Computed values

| compound | space group | case | method | remark | IP [eV] | lab value |
|---|---|---|---|---|---|---|
| lead bromide | - | isolated sheet | HSE06 | - | 7.7 | - |
| zinc blende aluminum arsenide(110) surface | F$\bar{4}$3m | slab thickness = 8.0 Å | PBEsol | - | 5.4 | AlAs (F-43m): ionisation energy 6 eV |
| Al3 As1 P2(010) surface | Imm2 | slab thickness = 5.9 Å | r2SCAN | - | 5.5 | - |
| Al2 As1 Sb1(11$\bar{2}$0) surface | P3m1 | slab thickness = 6.3 Å | HSE06 | - | 5.6 | - |
| Pt1 Se1 Te1(11$\bar{2}$0) surface | P3m1 | slab thickness = 3.9 Å | PBE | - | 4.3 | - |
| orthorhombic GeS | Pnma | sheet, 1 layer | PBE | - | 4.9 | GeS (orthorhombic (GeS-type, Pnma)): ionisation energy 5.7 eV (photoemission) |
| Al1 As1 Ga1 Sb1(11$\bar{2}$0) surface | P3m1 | slab thickness = 8.3 Å | PBEsol | - | 5.0 | - |
| Cd2 S3 Zn1(100) surface | C2 | slab thickness = 12.0 Å | r2SCAN | - | 6.3 | - |
| Al1 Ga1 Sb2(11$\bar{2}$0) surface | P3m1 | slab thickness = 8.8 Å | PBE | - | 4.9 | - |
| AlGaN2 | P-4m2 | (100) surface, 4.7 Å film | r2SCAN | - | 5.5 | - |
| calcium sulfate(110) surface | F$\bar{4}$3m | slab thickness = 6.0 Å | PBEsol | - | 7.3 | - |
| Mo1 S5 Se1 W2 | Cm | isolated sheet, layer count 2 | LAK | doubtful | 5.6 | - |
| arsenic telluride | C2/m | isolated sheet, 1 ML | PBE+D3 | - | 4.7 | - |
| AlBCO | P3m1 | sheet, 1 layer | rev-vdW-DF2 | doubtful | 4.6 | - |
| GeBiSbTe3Se | - | sheet | LAK | - | 5.1 | - |
| Zn2STe | P3m1 | (11-20) surface, 4.0 Å film | vdW-DF2 | - | 6.0 | - |
| Al1 As5 Ga4(11$\bar{2}$0) surface | Cm | slab thickness = 4.0 Å | PBEsol | - | 5.3 | - |
| Pb2 S1 Se1(110) surface | P4/mmm | slab thickness = 12.2 Å | WC | - | 4.6 | - |
| anatase TiO2 | I41/amd | (100) surface, 3.8 Å film | HSE06 | - | 8.5 | TiO2 (anatase, I41/amd): ionisation energy 7.3 eV (valence band maximum relative to vacuum) |
| wurtzite ZnO | P63mc | (10-10) surface, 8.5 Å film | PW91 | - | 6.0 | ionisation energy 7.82 eV ((10-10) face) |
| B2 C1 Se1 | R3m | isolated sheet, layer count 3 | PBE | - | 3.8 | - |
| TiSn4S10 | - | sheet | HSE06 | - | 7.0 | - |
| 4H-PbI2 | P63mc | sheet, 2 layers | PBEsol+D3(BJ) | - | 6.1 | - |
| BiSb3Se3Te3 | Pm | sheet, 1 layer | HSE06@PBE | doubtful | 5.1 | - |